DFT results

Crystal & Symmetry & System & Functional & Remark & Result & experiment \\
\hline
Br3Cl3CsKPt & R3m & - & PBEsol & - & cell volume per atom 29.7 Å³ per atom & - \\
ordered K0.5Na0.5HO & Pm & - & MACE-MPA-0 (machine-learned potential) & - & cell volume per atom 15.2 Å³ per atom & - \\
BaCuTeF & P4/nmm & - & WC & - & cell volume per atom 21.8 Å³ per atom & - \\
beta-N4Si3 & - & at a pressure of 1.5 GPa & PET-OMAD-S (machine-learned potential) & - & cell volume per atom 10.4 Å³ per atom & N4Si3 (P63/m) at ambient pressure: volume 10.42 Å³/atom (diffraction) \\
TiW2NbSi4 & Pmm2 & - & PET-OMat-S (machine-learned potential) & - & E_form -0.22 eV atom⁻¹ & - \\
Na3BiFe2O6 & C2/m & - & PBE+U & - & highest spin magnetic moment among all atomic sites 4.250 μB & - \\
SiGe & P63/mmc & - & LDA & - & cell volume per atom 17.5 Å³ per atom & - \\
Lu4O12Ti3 & R-3 & -3% (0001) biaxial strain, out-of-plane dimension fixed & optB88-vdW & doubtful & m_e* 1.57 m0 & - \\
BFe4MoSi & Cmc21 & - & PBE & - & E_form -0.25 eV atom⁻¹ & - \\
N2SiZn & P3m1 & - & PBE & doubtful & direction-averaged optical dielectric constant 6.200; n_avg (long-wavelength limit, mean over directions) 2.490 & N2SiZn (Pna21): refractive index 2.18 (film, at 676.4 nm, in the basal plane, TM guided mode, assumed to be n_y) \\
cubic O3SrTi & - & +1% (001) biaxial strain & PET-MAD-S 1.6 (machine-learned potential) & - & strain energy 2.629 meV per atom; mean in-plane stress (negative in compression) 3.494 GPa & - \\
B2GaN3 & C2/m & - & r2SCAN+rVV10 & doubtful & hole eff. mass (directional harmonic avg.) 0.794 m0 & - \\
tetragonal O3PbTi & P4mm & +1% (001) biaxial strain & PET-OMat-S (machine-learned potential) & - & strain energy 1.407 meV per atom; mean in-plane stress (negative in compression) 1.632 GPa & - \\
CsKMoF6 & F-43m & +1.6% uniaxial strain along [111] & LDA & - & cell volume per atom 16.9 Å³ per atom & - \\
ScBi2FeO6 & R3 & +3% biaxial strain in the (0001) plane & mBJ & - & hole eff. mass (directional harmonic avg.) 2.029 m0; highest spin magnetic moment among all atomic sites 4.114 μB & - \\
HfNb2TiO8 & Pm & - & PBEsol & - & E_form -2.99 eV atom⁻¹ & - \\
FeLi2P2S6 & P312 & +1.5% (0001) biaxial strain & PBEsol+U & - & magnetic moment 0.36 μ_B/atom & - \\
wurtzite AlN & P63mc & at 3 GPa & PBE & - & static ε_r 8.6 & AlN (P63mc) at ambient pressure: static permittivity 8.7 (ceramic, 298 K, at 1 kHz) \\
RuIrNiSi6 & P3m1 & - & PBE & - & density of states N(E) averaged over approximately E_F ± 0.2 eV 0.380 states/eV per atom & - \\
rutile HfO2 & - & - & LDA & - & E_form -3.97 eV atom⁻¹ & HfO2 (phase not stated): formation enthalpy -1140 kJ/mol (293 K) \\
PtAu & P-6m2 & - & PBE & - & bulk modulus B_0 189 GPa & - \\
LuCu4Al8 & I4/mmm & - & r2SCAN & - & E_form -0.32 eV atom⁻¹ & - \\
γ-CuTi-type AgTi & - & - & WC & - & calculated band gap 0.00 eV & - \\
AgCl2Cu & R-3m & at a pressure of 12 GPa & PBE & - & calculated band gap 0.24 eV & - \\